Simulation summary

compound & symmetry & case & method & remark & cell volume per atom [Å³/atom] & experiment \\
\hline
PaSbSe4 & C2/m & - & r²SCAN+rVV10 & - & 29.8 & - \\
Cu2GeSe0.733S2.267 & Imm2 & random solid solution & r²SCAN & - & 19.1 & - \\
Lu0.75Bi0.25VO4 & I41/a & random alloy & r²SCAN & - & 11.7 & - \\
GaZr2(PO4)3 & R-3c & - & r²SCAN & - & 14.8 & - \\
Ca2P2S6 & C2/m & - & r²SCAN+rVV10 & - & 24.2 & - \\
BiPtTe & P3m1 & - & r²SCAN+rVV10 & - & 25.8 & - \\
monoclinic ZrO2 & P21/c & - & r²SCAN & - & 11.8 & volume 11.72 Å³/atom (diffraction) \\
AgInxSc1−xO2 (x = 0.5) & R-3m & random solid solution & r²SCAN & - & 14.3 & - \\
CoRhMnAl & Fm-3m & random solid solution & r²SCAN & - & 12.6 & - \\
SrPt1.5Cu0.5Sb2 & P4/nmm & random alloy & r²SCAN & The cell didn't keep the structure that is given, since the atoms of one kind of site moved 0.30 Å together, so its values are those of a distorted form & 23.2 & - \\
Cu2ZnSn0.375Ge0.625S4 & Pmn2_1 & random solid solution & r²SCAN & - & 19.0 & - \\
Ti2InC & P63/mmc & - & r²SCAN & - & 15.0 & - \\
BiInSeS2 & P21/m & - & r²SCAN+rVV10 & - & 26.7 & - \\
SrSnS3 (strontium tin sulfide) & Pnma & - & r²SCAN & - & 23.0 & - \\
GaN1−xSbx (x = 0.022) & F-43m & random solid solution & r²SCAN & - & 11.6 & - \\
BaxCa1−xF2 (x = 0.743) & Fm-3m & random solid solution & r²SCAN & - & 18.1 & - \\
AlSbSe4 & C2/m & - & r²SCAN+rVV10 & - & 24.5 & - \\
NiZrSnS3 (nickel zirconium tin sulfide) & P2_1/m & - & r²SCAN+rVV10 & - & 20.2 & - \\
GdxY1−xAlO3 (x = 0.5) & Pnma & random solid solution & r²SCAN & - & 10.3 & - \\
Ti8ON4 & P-4m2 & - & r²SCAN & - & 11.5 & - \\
Ba3Ti2O7 (barium titanium oxide) & Fmm2 & - & r²SCAN & - & 14.4 & - \\
zirconium silicon telluride & P4/nmm & - & r²SCAN+rVV10 & - & 22.3 & volume 21.58 Å³/atom (diffraction) \\
(SrxCa1−x)2CuO3 (x = 0.35) & Immm & random solid solution & r²SCAN & - & 13.1 & - \\
MoxW1−xSe2 (x = 0.943) & R3m & random solid solution & r²SCAN+rVV10 & - & 20.7 & - \\